Calculated properties

* GaTaO4 in I41md, W substituting for Ta, 1 in 8: r2SCAN+D3(BJ) computed widest band gap in the vicinity of the Fermi level 1.920 eV, computed HOMO-LUMO gap 0.804 eV; vs expt.: undoped GaTaO4 (P2/c): band gap 4.61 eV (powder, diffuse reflectance)
* MgCu<sub>2</sub>GeTe<sub>4</sub> in I-42m: B3LYP computed widest band gap in the vicinity of the Fermi level 1.292 eV, computed HOMO-LUMO gap 1.292 eV
* KTlCl2 in R-3m, neutral K vacancy, 28-atom cell: DFT-HSE06 computed widest band gap in the vicinity of the Fermi level 4.317 eV, computed HOMO-LUMO gap 0.051 eV, cell spin magnetic moment 1 μB, maximum local spin moment 0.075 μB
* WO<sub>3</sub> in P6<sub>3</sub>cm, selenium dopant on an oxygen site (SeO) (next to 1 W), 1 in 18: AM05 (remark: doubtful) computed widest band gap in the vicinity of the Fermi level 0.819 eV; vs expt.: undoped WO3 (P21/c): band gap 2.7 eV
* ordered Sn<sub>0.25</sub>Ge<sub>0.75</sub>Te in R3m, neutral germanium-on-tin antisite defect (GeSn), 32-atom cell: r2SCANh computed widest band gap in the vicinity of the Fermi level 0.648 eV, computed HOMO-LUMO gap 0.648 eV
* ordered SrHf<sub>0.75</sub>Zr<sub>0.25</sub>O<sub>3</sub> in P-1, barium dopant on a strontium site (BaSr) (site 2 of 2), 1 in 8: DFT-HSE06 computed widest band gap in the vicinity of the Fermi level 5.552 eV, computed HOMO-LUMO gap 5.552 eV
* ordered MoSe<sub>1.25</sub>Te<sub>0.75</sub> in Pm: DD-r2SCANH computed widest band gap in the vicinity of the Fermi level 1.153 eV, computed HOMO-LUMO gap 1.153 eV
* 8H-SiC: DFT (LDA) computed widest band gap in the vicinity of the Fermi level 1.738 eV, computed HOMO-LUMO gap 1.738 eV; vs expt.: band gap 2.8 eV (8-layer polytype, optical)
* Mg<sub>8</sub>O<sub>2</sub>AsS<sub>5</sub> in P1, close pair: DFT-r2SCAN computed widest band gap in the vicinity of the Fermi level 1.674 eV, computed HOMO-LUMO gap 1.674 eV
* CsCuZrSe<sub>3</sub> in Cmcm, neutral cesium vacancy defect (VCs), 36-atom cell: DFT-HSE06 computed widest band gap in the vicinity of the Fermi level 1.085 eV, computed HOMO-LUMO gap 0.000 eV
* GaBiO<sub>4</sub> in Cmmm, nitrogen dopant on an oxygen site (NO) (next to 1 Bi and 2 Ga), 1 in 16: DFT-HSE06 computed widest band gap in the vicinity of the Fermi level 0.585 eV, computed HOMO-LUMO gap 0.585 eV, cell spin magnetic moment 1 μB, maximum local spin moment 0.658 μB
* K2AuBi in Cmcm: TASK computed widest band gap in the vicinity of the Fermi level 1.945 eV, computed HOMO-LUMO gap 1.945 eV
* H2MnPCO6 in C2/m, Pt substituting for Mn, 1 in 4: DFT-HSE06 computed widest band gap in the vicinity of the Fermi level 3.154 eV, computed HOMO-LUMO gap 3.154 eV, cell spin magnetic moment 17 μB, maximum local spin moment 4.502 μB
* Cd2HgSTe2 in I-4m2, neutral Cd-on-Te antisite, 30-atom cell: HISS computed widest band gap in the vicinity of the Fermi level 0.715 eV, computed HOMO-LUMO gap 0.713 eV
* LuSBr in Pmmn, selenium dopant on a sulfur site (SeS), 1 in 8: HSE06+D3(BJ) computed widest band gap in the vicinity of the Fermi level 3.724 eV, computed HOMO-LUMO gap 3.724 eV
* CsC<sub>2</sub>N<sub>5</sub> in C2/c, germanium dopant on a carbon site (GeC) (2-fold site), 1 in 8: DFT-HSE06 computed widest band gap in the vicinity of the Fermi level 4.844 eV, computed HOMO-LUMO gap 4.844 eV